Calculated properties

## ScInN₂ in P3m1, using the InAlN₂ cell parameters
GW (G0W0 from LDA) results
theoretical direct band gap: 2.893 eV

## rock-salt strontium sulfide, uniaxial ε_[001] = +3%, ε⊥ = 0
GW (G0W0 from PBEsol) results
theoretical direct band gap: 4.507 eV
experiment: unstrained SrS (NaCl type, Fm-3m): smallest direct gap 4.83 eV (single crystal, 2 K, direct gap at X point)

## Al₂GaInO₆ in R3, -3.6% biaxial strain parallel to (0001), zero out-of-plane strain
HSE06@PBE results
theoretical direct band gap: 5.311 eV

## α-silicon nitride, (101̄0) in-plane biaxial strain of -1.5%
PBEsol results
theoretical direct band gap: 4.440 eV
experiment: unstrained Si3N4 (P31c): optical gap 5.6 eV (powder, diffuse reflectance edge)

## SnTi₂PbO₆ in P4/mmm, 9 GPa
PBE results
theoretical direct band gap: 1.135 eV

## B4N3As in P-6m2
PBE+D3(BJ) results
theoretical direct band gap: 0.394 eV

## TaAu₃S₂Te₂ in Cmm2, (010) in-plane biaxial strain of -2.4%
PBE results
theoretical direct band gap: 1.166 eV

## baddeleyite titanium dioxide, 8 GPa
HSE06 results
theoretical direct band gap: 3.819 eV
experiment: TiO2 (anatase, I41/amd) at ambient pressure: smallest direct gap 3.5 eV

## Cs2TiBr3I3 in R3m
PBEsol results
theoretical direct band gap: 0.895 eV

## SnSSe, nanosheet, biaxially strained in plane by +0.8%
HSE06 results
theoretical direct band gap: 2.224 eV

## SnCdO2 in P4mm
LDA+SOC results
theoretical direct band gap: 0.957 eV

## lead metaniobate (PbNb₂O₆) in R3, (0001) in-plane biaxial strain of -1%
PBEsol results
theoretical direct band gap: 2.752 eV